DFT results

Crystal & Space group & Case & Functional & Result & observed \\
\hline
Ta6AlSb & Pm-3 & (111) surface & PBEsol & E$_{vac}$ − E$_F$ 3.91 eV & - \\
bcc iron & - & - & r2SCAN+DMFT at 600 K with a fixed double counting, paramagnetic & PM-state E$_{gap}$ (DMFT) 0.0 eV & band gap = 0 eV (a metal, no gap) \\
C3 Mo2 Zr2 & R$\bar{3}$m & - & r2SCAN & bulk modulus K 251 GPa & - \\
S4 V2 Zn1 & Fd$\bar{3}$m & - & r2SCAN & ΔH$_f$ -1.14 eV atom⁻¹ & - \\
In2 Y3 Zn1(01$\bar{1}$1) surface & P$\bar{3}$m1 & - & r2SCAN & E$_{vac}$ − E$_F$ 3.50 eV & - \\
Fe5Ni2 & R-3m & double counting: fixed, kelvin: 600 & r2SCAN+DMFT at 600 K with a fixed double counting, paramagnetic & PM-state E$_{gap}$ (DMFT) 0.0 eV; maximum single-axis long-lived local moment of the paramagnetic phase from DMFT 2.26 Bohr magnetons; largest unscreened (instantaneous) local moment along one axis within DMFT 2.59 Bohr magnetons & - \\
Ga1 Mn2 Ti1 & P4/mmm & - & PBEsol+DMFT at 600 K with a fixed double counting, paramagnetic & PM-state E$_{gap}$ (DMFT) 0.0 eV; DMFT mass enhancement 1/Z 3.66; DMFT Sommerfeld coefficient per mole of formula units 82.2 mJ/(mol K²); largest unscreened (instantaneous) local moment along one axis within DMFT 2.54 Bohr magnetons; maximum single-axis long-lived local moment of the paramagnetic phase from DMFT 1.73 Bohr magnetons & - \\
PdBi & P63/mmc & - & the RPA on formation and cohesion (on r2SCAN's orbitals) & E$_{coh}$ (RPA) 3.38 eV atom⁻¹; E$_f$ (RPA) -0.332 eV atom⁻¹ & - \\
V3B4 & Immm & (001) surface & r2SCAN & E$_{vac}$ − E$_F$ 3.93 eV & - \\
YIrSi & Pnma & (101) surface & r2SCAN & E$_{vac}$ − E$_F$ 2.88 eV & - \\
O9 Ti2 V4 & P$\bar{3}$c1 & - & r2SCAN+U & (001)[100] ideal shear strength 14.3 GPa; shear strain corresponding to the ideal shear strength 16 % & - \\
silica (SiO$_2$) & C2/m & - & r2SCAN & mass per unit volume 1.76 g/cc; energy above the convex hull of competing phases 21 meV/atom; atomization energy per atom 6.45 eV atom⁻¹ & SiO2 (hexagonal quartz-like): density = 2.65 g/cm³; SiO2 (phase not stated): cohesive energy = 6.24 eV per atom (atomization enthalpy at 298 K, from measured heats, thermochemical cycle) \\
cadmium pyroarsenate (Cd$_2$As$_2$O$_7$) & Fd$\bar{3}$m & - & HSE06 & cell volume per atom 10.5 Å³ per atom & Cd2As2O7 (C2/m): volume = 13.55 Å³/atom (293 K, diffraction) \\
Ge2 Te3 & P$\bar{3}$1m & - & derived from r2SCAN and from the RPA on formation and cohesion (on r2SCAN's orbitals) & RPA–DFT formation energy discrepancy 0.04 eV atom⁻¹ & - \\
BaCaMgP2 & P3m1 & - & diffusion Monte Carlo on cohesion (with LDA's fixed nodes, against r2SCAN) & DMC correction to the cohesive energy -0.15 eV atom⁻¹ & - \\
wolframite indium niobate & - & - & derived from DFT (r2SCAN) & band gap of the r2SCAN starting point for G0W0 3.77 eV & - \\